First-principles data

Calculations on hexagonal MoO3 (molybdenum(VI) oxide) [P6322] with DFT-PBEsol yield a calculated energy band gap of 0.6 eV. Experiment gives MoO3 (orthorhombic layered, Pnma) a band gap of 3.0 eV. Calculations on TiMoCSi [Pmm2] with vdW-DF2 yield a formation energy per atom of -0.1 eV per atom. Calculations on wurtzite silicon carbide (under biaxial strain of +2.4% in the (11-20) plane, other dimensions fixed) with GFN1-xTB (tight binding) yield a calculated smallest direct gap of 4.001 eV. In experiments on unstrained SiC (cubic, F-43m), the smallest direct gap is 6.0 eV (300 K). Calculations on tetragonal Al4NPSbAs [I-4] with DFT-r2SCAN (remark: doubtful) yield a m_e* of 0.29 m_0. Calculations on trigonal ordered Mg0.25Hg0.125Zn0.625Te [P3m1] with DFT-PBEsol yield a m_e* of 0.08 m_0. Calculations on monoclinic Ca2Co2Ge2C [C2/m] with DFT-HSE06 yield an electronic density of states near the Fermi level (within about 0.2 eV) of 0.405 states/eV per atom. With AM05, we obtain for tetragonal Hf2Pd3Ag [P4mm] a V/N of 17 Å^3/atom. Calculations on cubic ordered Hf0.5Zr0.5Mn2 [F-43m] (under uniaxial strain of +1% in the [110] direction, other dimensions fixed) with PET-OMat-S (machine-learned potential) yield an energy difference ΔE with respect to the unstrained lattice of 0.778 meV per atom and an applied uniaxial stress (σ > 0 for tension) of 1.737 GPa. With r²SCAN+SOC, we obtain for hexagonal Zr4AlC2As [P-6m2] a calculated energy band gap of 0.0 eV. Calculations on rhombohedral In5AlP2As4 [R3] with DFT-HSE06 yield a highest zone-center phonon frequency of the computed cell of 378.0 1/cm. With DFT-r2SCAN, we obtain for cubic MgYPd2 [Fm-3m] (fixed MgYAu2 cell) an average nearest-neighbor distance of 2.984 Å and a mean Pd-site bond distance (CN = 8) of 2.984 Å. Calculations on monoclinic PbSn2Se3 [C2/m] with DFT-r2SCAN yield a calculated energy band gap of 0.0 eV.